First-principles data

Formula & Space group & System & expt. & Method & Remark & Calculated smallest direct gap [eV] \\
\hline
Pb2Sn4SSe5 & No. 8 & [001] axis strained uniaxially by -1.5% & - & PW91 & doubtful: the gap is so narrow that the bands may be crossed or inverted & 0.061 \\
Ge2SiN4 & Pm & - & - & HSE06@PBE & - & 4.480 \\
ordered RuGe0.25Si0.75 & No. 146 & - & - & HSE06@PBE & doubtful: the step to a band edge, which was taken from another method's bands, may not hold here & 0.374 \\
Bi2Al4O9 & No. 55 & [001], [010] shear strain component = +4.5% & - & PBE+D3 & - & 2.695 \\
ordered Ge2.5Si0.5N4 & No. 166 & - & - & DFT (LDA) & - & 1.955 \\
SnO2 & - & nanosheet, uniaxial strain ε_yy = +2%, y in-plane and ⊥ shortest lattice vector & - & rSCAN & - & 3.824 \\
Hg2Zn2S3Se & No. 156 & - & - & mBJ & - & 1.363 \\
Zr3Sn3N8 & No. 166 & with the lattice vectors of Zr3Ge3N8 & - & DFT-PBE & - & 1.996 \\
GaAl2Sb3 & I-4m2 & - & - & HSE06@PBE & - & 1.313 \\
GeNBr & - & sheet, on the lattice of SnNBr & - & HSE06@PBE & - & 1.743 \\
As2S3 & - & sheet & - & HSE06@PBE & - & 1.918 \\
HfSSe & No. 156 & [1-100], [0001] shear strain component = +2.25% & - & DFT (LDA) & - & 1.393 \\
ilmenite CdSnO3 & No. 148 & - & band gap 3.07 eV (ilmenite) & HSE06@PBE & - & 2.750 \\
ordered Zr0.5Ti0.5O2 & No. 13 & +2% (010) biaxial strain & unstrained Zr0.5Ti0.5O2 (alloy, Pbcn): band gap 3.65 eV (diffuse reflectance at room temperature) & DFT-HSE06 & - & 4.497 \\
ordered Ge0.3Si0.7 & No. 8 & [001], [010] shear strain component = +4.5% & - & optB86b-vdW & - & 0.884 \\
CuGaPCl & No. 160 & [0001] axis strained uniaxially by +3% & - & GLLB-SC & - & 2.485 \\